Calculated properties

Compound & Space group & Case & measured & Method & Volume per atom [Å3/atom] \\
\hline
SiC (silicon carbide) & #166 & - & SiC (R3m): volume 10.34 Å³/atom (diffraction) & GFN1-xTB (tight binding) & 11.7 \\
TaNbSe$_{8}$ & #89 & - & - & PET-OMAD-S (machine-learned potential) & 22.0 \\
hexagonal diamond silicon & - & - & Si (Fd-3m): volume 20.02 Å³/atom (diffraction) & MACE-MPA-0 (machine-learned potential) & 20.6 \\
Rh2NiAgAl12 & I4/mmm & at 4 GPa & - & PBEsol & 14.5 \\
PbSn$_{4}$S$_{5}$ & #139 & -1% uniaxial strain along [110] & - & LDA & 23.6 \\
ZrSnTe4 & P2/m & - & - & LDA & 29.7 \\
Ti$_{2}$SnMoS$_{8}$ & #12 & - & - & PBEsol & 19.8 \\
hexagonal La2O2S & P-3m1 & -1.2% biaxial strain in the (10-10) plane & unstrained La2O2S (P-3m1): volume 19.70 Å³/atom (diffraction) & SevenNet-0 (machine-learned potential) & 19.7 \\
Hf$_{3}$NbC$_{4}$ & #166 & - & - & PBE & 12.2 \\
InGaPAs & #156 & - & - & PBEsol & 24.0 \\
InAlPAs & #156 & - & - & GFN1-xTB (tight binding) & 23.7 \\
SiMoN$_{2}$F$_{4}$ & #38 & - & - & rev-vdW-DF2 & 15.2 \\